Calculated properties

At the DFT-LDA level, monoclinic ZnMnSb$_2$O$_7$ (space group C2) (+1.6% axial strain along [010] at fixed cross-section) shows a largest spin moment on one atom of 4.657 μB, an energy relative to the unstrained cell of 0.834 meV/atom and a uniaxial stress, positive in tension of 1.187 GPa.
According to DFT (PBEsol), tetragonal IrLaGe (space group I4$_1$md) has a volume of 22.1 Å³/atom.
According to vdW-DF-cx, 1T-PtSe$_2$ has a bulk modulus of 60 GPa.
At the DFT (PBE) level, tetragonal PbHfSr$_2$O$_6$ (space group P4/mmm) (remark: doubtful: it includes the strain energy of another functional's geometry) shows an energy of formation of -2.43 eV/atom.
According to SevenNet-l3i5 (machine-learned potential), hexagonal Na$_3$Sb (biaxially strained by +1.2% in the (11$\bar{2}$0) plane) (remark: without LO-TO splitting) has a top optical phonon of 177 cm-1.
According to SCAN, a sheet of Sn3S5Se (remark: doubtful) has an ionization energy of 6.64 eV.
According to GFN1-xTB (tight binding), InAs ((110) biaxial strain, ε$_∥$ = +2.25%, ε$_⊥$ = 0) has an energy relative to the unstrained cell of 9.793 meV/atom and a mean in-plane stress, positive in tension of 2.361 GPa.
At the DFT (PBE) level, Cu2InGaSe4 (space group I-4) (-3% biaxial strain in the (001) plane) shows an energy relative to the unstrained cell of 9.710 meV/atom and a mean in-plane stress, positive in tension of -2.159 GPa.
At the DFT (PBE) level, a sheet of PbBi2Se4 (+2% uniaxial strain in its plane, at right angles to a shortest lattice vector) shows an electron affinity of 5.14 eV.
At the PBEsol+SOC level, rhombohedral Ge$_5$Se$_2$Te$_3$ (space group R$\bar{3}$m) (remark: doubtful: it includes the strain energy of another functional's geometry) shows an energy of formation of -0.14 eV/atom.
At the optB86b-vdW level, orthorhombic BiSr$_2$ScO$_6$ (space group Imm2) (remark: doubtful) shows a hole mass (harmonic mean over directions) of 1.199 m_e.
At the PBE+D3(BJ) level, hexagonal MoTiS$_4$ (space group P$\bar{6}$m2) shows a volume of 17.7 Å³/atom.
At the DFT (PBE) level, tetragonal FeCdMg$_6$O$_8$ (space group P4/mmm) (biaxially strained by +0.5% in the (001) plane) shows a net moment of 0.25 μB/atom.
At the DFT (PBE) level, orthorhombic V$_2$HfO$_6$ (space group C222) (biaxially strained by -2% in the (100) plane) shows a lattice constant a of 5.803 Å, a lattice constant b of 10.08 Å, a lattice constant c of 6.283 Å, a density of 3.400 g/cm³, a mean distance to the nearest neighbour of 1.796 Å and a shortest distance from O to its first shell of neighbours of 1.777 Å.
At the SevenNet-0 (machine-learned potential) level, orthorhombic CuAgLi (space group Imma) shows a bulk modulus of 68 GPa.
According to r2SCAN meta-GGA, rhombohedral CrCuS$_2$ (space group R3m) (biaxially strained by +3% in the (0001) plane) has a lattice constant a of 3.617 Å, a lattice constant c of 18.02 Å, a density of 4.384 g/cm³, a mean distance to the nearest neighbour of 2.296 Å, a shortest distance from S to its first shell of neighbours of 2.191 Å and a longest distance from S to its first shell of neighbours of 2.539 Å. When unstrained CrCuS2 (R3m) is measured, a = 3.48, c = 18.697 Å (synchrotron powder diffraction).
According to revPBE, hexagonal InMo$_3$Se$_3$ (space group P6$_3$/m) (biaxially strained by -2% in the (0001) plane) has a computed band gap of 0.00 eV. Experimentally, unstrained InMo3Se3 (P63/m) has a band gap of 0 eV (a metal, no gap).
According to DFT (PBE), monoclinic Sn$_4$Se$_5$S$_3$ (space group Cm) (+1% axial strain along [100] at fixed cross-section) has a mean distance to the nearest neighbour of 2.673 Å, a shortest distance from Sn to its first shell of neighbours of 2.618 Å and a longest distance from Sn to its first shell of neighbours of 2.752 Å.
According to DFT-LDA, NiCu2Al3 (space group P4/mmm) has an energy of formation of -0.37 eV/atom.
At the DFT (PBE) level, an isolated sheet of Pb$_2$ZnO$_3$ shows an ionization energy of 4.11 eV.
According to r2SCAN meta-GGA, WHfSSe3 (space group P3m1) (remark: doubtful: it includes the strain energy of another functional's geometry) has an energy of formation of -0.99 eV/atom.
According to DFT (PBEsol), tetragonal TaSi$_3$Ge$_4$ (space group P$\bar{4}$m2) has a volume of 22.3 Å³/atom.
At the DFT (PBE) level, orthorhombic Cd$_2$Mg$_2$S$_3$Se (space group Cmmm) (biaxially strained by +2% in the (010) plane) (remark: doubtful) shows a lowest optical phonon at the zone centre (negative if imaginary) of -84.26 cm⁻¹.
According to EAM (force field), orthorhombic PtCoFe (space group Imm2) has a shear modulus (Hill average) of 46.81 GPa, a Young's modulus (Hill average) of 130.0 GPa, a Poisson's ratio (Hill average) of 0.389, a longitudinal speed of sound in a polycrystal of 4.256 km/s, a transverse speed of sound in a polycrystal of 1.818 km/s and an elastic Debye temperature of 266.4 K.
At the DFT (PBEsol) level, orthorhombic HfTiNb$_2$O$_8$ (space group Pmmm) shows a density of states within about 0.4 eV of the Fermi level of 0.428 states/eV per atom, a spin polarisation near the Fermi level of 12.14 % and a largest spin moment on one atom of 0.209 μB.
According to DFT (PBEsol), monoclinic SnHfO$_4$ (space group P2$_1$/c) (+3% axial strain along [001] at fixed cross-section) has a mean distance to the nearest neighbour of 2.085 Å, a shortest distance from Hf to its first shell of neighbours of 2.088 Å and a longest distance from Hf to its first shell of neighbours of 2.101 Å.
At the DFT (PBEsol) level, rhombohedral ZnGeN$_2$ (space group R$\bar{3}$m) ((10$\bar{1}$0) biaxial strain, ε$_∥$ = +1.5%, ε$_⊥$ = 0) shows an energy relative to the unstrained cell of 6.598 meV/atom and a mean in-plane stress, positive in tension of 7.267 GPa.
According to DFT (PBEsol), CaCl2-type CaBr$_2$ (biaxially strained by -1.2% in the (100) plane) (remark: without LO-TO splitting) has a top optical phonon of 219 cm-1.
At the DFT-LDA level, TiVN2 (space group Pmm2) shows a density of states within about 0.2 eV of the Fermi level of 0.753 states/eV per atom and a mean Fermi velocity of 2.239 10⁵ m/s.
According to DFT (PBE), MgZnSc4O8 (space group F-43m) has a volume of 12.2 Å³/atom.
According to r2SCAN meta-GGA, rhombohedral Zn$_2$Cd$_2$S$_3$Se (space group R3m) has an energy of formation of -0.82 eV/atom.
At the DFT (PBEsol) level, tetragonal PdIr$_2$ (space group I4/mmm) (biaxially strained by +0.8% in the (001) plane) shows a density of states within about 0.2 eV of the Fermi level of 1.258 states/eV per atom, a mean Fermi velocity of 4.164 10⁵ m/s, an energy relative to the unstrained cell of 2.441 meV/atom and a mean in-plane stress, positive in tension of 3.481 GPa.